DFT results

In experiments on bulk Pb0.8Sn0.2S (alloy, Pnma), the band gap is 1.22 eV (295 K, diffuse reflectance). Calculations on the (110) surface of Pb4SnS5 (space group I4/m) (6.6 Å film) with EV93 yield a calculated bandgap energy of 1.19 eV.
Calculations on neutral antisite silicon on the tin sublattice (Si_Sn) (site 1 of 3) in Sn3Ge9Si2 (space group P1) (simulation box of 28 atoms) with GGA-PBEsol yield a density of states within about 0.4 eV of the Fermi energy of 0.063 states/eV per atom.
Calculations on a neutral boron interstitial (B_i) in Al5Ge (space group Cmmm) (Ge-rich limit, 36-atom supercell) with DFT-LDA (remark: doubtful: it includes the strain energy of another functional's geometry) yield a defect formation energy of 0.85 eV.
With HSE, we obtain for the (010) surface of Sc2Fe2CSn2 (space group C2/m) (5.1 Å film) a calculated bandgap energy of 0.00 eV.